Computed values

rigid-ion Morse (force field) run on SnGeO4 in No. 65, -1% isotropic strain within the (001) plane (remark: without LO-TO splitting) finished: ω_max(Γ) = 941 1/cm
GGA-PBE run on SrAl4 in I4/mmm, +3% uniaxial strain along [001], other dimensions held (remark: without LO-TO splitting) finished: ω_max(Γ) = 330 1/cm
PET-OMAD-S+D3(BJ) (machine-learned potential) run on high cristobalite (SiO2), +1% (111) biaxial strain, out-of-plane dimension fixed (remark: without LO-TO splitting) finished: ω_max(Γ) = 1155 1/cm [lab value: unstrained SiO2 (rutile (stishovite), P42/mnm): highest zone-centre phonon = 967 cm⁻¹ (Raman scattering)]
PET-OMat-S (machine-learned potential) run on GeBi2Te4, sheet, +3% biaxial strain in its plane (remark: without LO-TO splitting) finished: ω_max(Γ) = 136 1/cm
Stillinger-Weber (force field) run on HgCd3S2Te2 in No. 156 (remark: without LO-TO splitting) finished: ω_max(Γ) = 346 1/cm
GGA-PBE run on WC-type TaN, +2.4% isotropic strain within the (0001) plane (remark: without LO-TO splitting) finished: ω_max(Γ) = 498 1/cm
DFT-LDA run on CdZnO2 in P-4m2, +4.5% shear strain between [110] and [001] (remark: without LO-TO splitting) finished: ω_max(Γ) = 517 1/cm
PET-OMat-S (machine-learned potential) run on SrCdPCl in Pmm2 (remark: without LO-TO splitting) finished: ω_max(Γ) = 292 1/cm
PBE+D3(BJ) run on Ga4Te2SeS in No. 156, -1.2% isotropic strain within the (0001) plane (remark: without LO-TO splitting) finished: ω_max(Γ) = 299 1/cm
PET-OMAD-S (machine-learned potential) run on cubic CsPbF3 in No. 221 (remark: without LO-TO splitting) finished: ω_max(Γ) = 181 1/cm
SevenNet-l3i5 (machine-learned potential) run on TaSbO5 in No. 38 (remark: without LO-TO splitting) finished: ω_max(Γ) = 857 1/cm
GGA-PBEsol run on cubic Rb2Te (remark: without LO-TO splitting) finished: ω_max(Γ) = 83 1/cm
GFN1-xTB (tight binding) run on AgCuBr2 in No. 156 (remark: without LO-TO splitting) finished: ω_max(Γ) = 188 1/cm
rigid-ion Morse (force field) run on Sr2ZrSnO6 in No. 99 (remark: without LO-TO splitting) finished: ω_max(Γ) = 918 1/cm
SevenNet-l3i5 (machine-learned potential) run on TaW5 in No. 65 (remark: without LO-TO splitting) finished: ω_max(Γ) = 191 1/cm
PBE+D3(BJ) run on BiSb in No. 160 (remark: without LO-TO splitting) finished: ω_max(Γ) = 125 1/cm
SevenNet-0 (machine-learned potential) run on YGa2AlO6 in No. 8 (remark: without LO-TO splitting) finished: ω_max(Γ) = 713 1/cm
r2SCAN meta-GGA run on Cd4S3Te in No. 156, -1.2% isotropic strain within the (0001) plane (remark: without LO-TO splitting) finished: ω_max(Γ) = 295 1/cm
PET-OMAD-S (machine-learned potential) run on ZrTiC2 in C2/m (remark: without LO-TO splitting) finished: ω_max(Γ) = 720 1/cm
GGA-PBEsol run on AsGa2AlSb4 in No. 115 (remark: without LO-TO splitting) finished: ω_max(Γ) = 314 1/cm
MACE-MPA-0 (machine-learned potential) run on Sr2PbHfO6 in No. 225 (remark: without LO-TO splitting) finished: ω_max(Γ) = 775 1/cm
PET-OMAD-S (machine-learned potential) run on Y2Sc2AlN5 in I4/mmm (remark: without LO-TO splitting) finished: ω_max(Γ) = 796 1/cm
GGA-PBE run on cubic BaTiO3 in Pm-3m, -2.4% uniaxial strain along [110], other dimensions held (remark: without LO-TO splitting) finished: ω_max(Γ) = 480 1/cm [lab value: unstrained BaTiO3 (P4mm): highest zone-centre phonon = 519 cm⁻¹ (polycrystal, Raman)]
GFN1-xTB (tight binding) run on In4AsN3 in No. 215 (remark: without LO-TO splitting) finished: ω_max(Γ) = 413 1/cm
GGA-PBEsol run on rock-salt ScN, +3% isotropic strain within the (001) plane (remark: without LO-TO splitting) finished: ω_max(Γ) = 357 1/cm [lab value: ScN (Fm-3m): highest zone-centre phonon = 340.7 cm⁻¹ (film, spectroscopic ellipsometry)]
MACE-MPA-0 (machine-learned potential) run on In2GaAlO6 in No. 146 (remark: without LO-TO splitting) finished: ω_max(Γ) = 629 1/cm
PBE+D3(BJ) run on TiS2 in P-3m1, +3% biaxial strain in the (0001) plane, other dimensions held (remark: without LO-TO splitting) finished: ω_max(Γ) = 352 1/cm
GGA-PBEsol run on PtS in P42/mmc, -1% biaxial strain in the (001) plane (remark: without LO-TO splitting) finished: ω_max(Γ) = 477 1/cm
PET-OMat-S (machine-learned potential) run on Au3Ag3Sn2 in No. 6 (remark: without LO-TO splitting) finished: ω_max(Γ) = 136 1/cm
SevenNet-0 (machine-learned potential) run on Ge3Si in R3m, -1.2% biaxial strain in the (11-20) plane (remark: without LO-TO splitting) finished: ω_max(Γ) = 321 1/cm
GGA-PBE run on 2H-InAs, -1% [1-100] uniaxial strain (remark: without LO-TO splitting) finished: ω_max(Γ) = 203 1/cm [lab value: InAs (P63mc): highest zone-centre phonon = 217.2 cm⁻¹ (nanostructure, 78 K, Raman scattering)]
GGA-PBEsol run on Nb2C in P-3m1, +1% biaxial strain in the (0001) plane (remark: without LO-TO splitting) finished: ω_max(Γ) = 619 1/cm